Within r²SCAN+U, K$_4$Fe$_3$F$_{12}$ (space group No. 166) is found to have a computed minimum direct energy gap of 3.46 eV.
Within HSE06 hybrid DFT, ordered ZnSe$_{0.8}$S$_{0.2}$ (space group No. 44) is found to have a computed minimum direct energy gap of 2.57 eV and a computed band gap including spin-orbit coupling of 2.47 eV. Experiment gives ZnSe0.8S0.2 (P63mc) a band gap of 2.84 eV (nanostructure, UV-vis absorption edge).
Within HSE06 hybrid DFT, Mg$_6$GeO$_8$ (space group No. 225) is found to have a computed minimum direct energy gap of 6.18 eV and a computed band gap including spin-orbit coupling of 6.17 eV.
La$_2$ZnNiO$_6$ (space group No. 148) was studied in HSE06 hybrid DFT, where its computed minimum direct energy gap equals 2.66 eV.
TbCuOS (space group P4/nmm) was studied in HSE06 hybrid DFT (remark: 4f levels left out), where its computed minimum direct energy gap equals 2.73 eV and its computed band gap including spin-orbit coupling equals 2.72 eV.
AuAlO$_2$ (space group No. 166) was studied in HSE06 hybrid DFT, where its computed minimum direct energy gap equals 2.69 eV, its ρ equals 9.56 g/cm³ and its formation energy ΔE$_{cp}$ relative to the most competing phases equals 43 meV per atom.
SO$_2$F$_2$ (space group No. 92) was studied in HSE06 hybrid DFT, where its computed minimum direct energy gap equals 8.39 eV.
Within HSE06 hybrid DFT, tetragonal double perovskite Sr$_2$CaWO$_6$ is found to have a computed minimum direct energy gap of 4.59 eV. In the lab, Sr2CaWO6 (double perovskite, P21/c) shows a band gap of 3.51 eV (powder, optical gap quoted from earlier work).
Ba$_5$Bi$_3$O (space group No. 140) was studied in HSE06 hybrid DFT, where its computed minimum direct energy gap equals 0.45 eV.
Within HSE06 hybrid DFT, Th$_2$N$_2$Se (space group No. 164) is found to have a computed minimum direct energy gap of 2.46 eV.
CdAlBiTe (space group No. 160) was studied in HSE06 hybrid DFT, where its computed minimum direct energy gap equals 0.58 eV, its computed band gap including spin-orbit coupling equals 0.00 eV, its ρ equals 5.90 g/cm³ and its formation energy ΔE$_{cp}$ relative to the most competing phases equals 4 meV per atom.
Within HSE06 hybrid DFT, orthorhombic GeS$_2$ (space group No. 43) is found to have a computed minimum direct energy gap of 3.61 eV.
AgCuZnGeTe$_4$ (space group No. 82) was studied in HSE06 hybrid DFT, where its computed minimum direct energy gap equals 0.42 eV, its ρ equals 5.84 g/cm³ and its formation energy ΔE$_{cp}$ relative to the most competing phases equals 20 meV per atom.
Within HSE06 hybrid DFT, Cu2MgGeTe4 (space group I-42m) is found to have a computed minimum direct energy gap of 0.95 eV and a computed band gap including spin-orbit coupling of 0.67 eV.
Within r2SCAN meta-GGA, ordered Ga$_{0.75}$Al$_{0.25}$N (space group No. 6) is found to have a computed minimum direct energy gap of 2.89 eV. As measured, Ga0.75Al0.25N (alloy, P63mc) has a band gap of 3.95 eV (film, 106 nm, 300 K, spectroscopic ellipsometry).
HgO$_2$ (space group No. 61) was studied in HSE06 hybrid DFT, where its computed minimum direct energy gap equals 2.31 eV.
Within HSE06 hybrid DFT, Cd$_2$ScSbO$_6$ (space group No. 14) is found to have a computed minimum direct energy gap of 3.70 eV and a computed band gap including spin-orbit coupling of 3.70 eV.
Within HSE06 hybrid DFT, tetradymite-type Sb$_2$Te$_2$Se (space group No. 166) is found to have a computed minimum direct energy gap of 0.39 eV. Experimentally, Sb2Te2Se (R-3m) has a band gap of 0.34 eV (296 K, optical transmission).
Ca$_3$GeO$_5$ (space group No. 186) was studied in HSE06 hybrid DFT, where its computed minimum direct energy gap equals 3.78 eV.
Within r²SCAN+U, LaFe3(BO3)4 (space group R32) is found to have a computed minimum direct energy gap of 2.63 eV.
RbSb2Se4 (space group P-1) was studied in HSE06 hybrid DFT, where its computed minimum direct energy gap equals 1.98 eV.
Within HSE06 hybrid DFT, KNOF$_2$ (space group No. 62) is found to have a computed minimum direct energy gap of 5.12 eV.
CaBi$_4$O$_9$ (space group No. 13) was studied in HSE06 hybrid DFT, where its computed minimum direct energy gap equals 2.37 eV.
Within HSE06 hybrid DFT, Cs6MgS4 (space group P63mc) is found to have a computed minimum direct energy gap of 2.74 eV and a computed band gap including spin-orbit coupling of 2.74 eV.
Mg4Mo2O9 (space group C2/c) was studied in HSE06 hybrid DFT, where its computed minimum direct energy gap equals 1.92 eV, its computed band gap including spin-orbit coupling equals 1.84 eV and its ρ equals 4.53 g/cm³.
Ge$_3$P$_4$ (space group No. 215) was studied in HSE06 hybrid DFT, where its computed minimum direct energy gap equals 0.82 eV, its ρ equals 3.99 g/cm³ and its formation energy ΔE$_{cp}$ relative to the most competing phases equals 54 meV per atom.
Cu$_2$SnTeSe$_2$ (space group No. 36) was studied in HSE06 hybrid DFT, where its computed minimum direct energy gap equals 0.49 eV.
Within HSE06 hybrid DFT, chalcopyrite MgGeAs$_2$ is found to have a computed minimum direct energy gap of 1.57 eV and a computed band gap including spin-orbit coupling of 1.51 eV.
Within HSE06 hybrid DFT, ordered W$_{0.75}$Mo$_{0.25}$S$_2$ (space group No. 187) is found to have a computed minimum direct energy gap of 1.89 eV. Experiment gives W0.75Mo0.25S2 (alloy, P63/mmc) a band gap of 2.27 eV (1 layer, 300 K, scanning tunnelling spectroscopy).
Within HSE06 hybrid DFT, Ni$_2$FeSbO$_6$ (space group No. 146) is found to have a computed minimum direct energy gap of 3.39 eV, a computed band gap including spin-orbit coupling of 3.33 eV, a ρ of 6.24 g/cm³ and a formation energy ΔE$_{cp}$ relative to the most competing phases of 22 meV per atom.
CdBeSe$_2$ (space group No. 122) was studied in HSE06 hybrid DFT, where its computed minimum direct energy gap equals 2.78 eV, its computed band gap including spin-orbit coupling equals 2.66 eV, its ρ equals 5.23 g/cm³ and its formation energy ΔE$_{cp}$ relative to the most competing phases equals 35 meV per atom.
ternary skutterudite Rh2Ge3Se3 (space group R-3) was studied in HSE06 hybrid DFT, where its computed minimum direct energy gap equals 0.99 eV.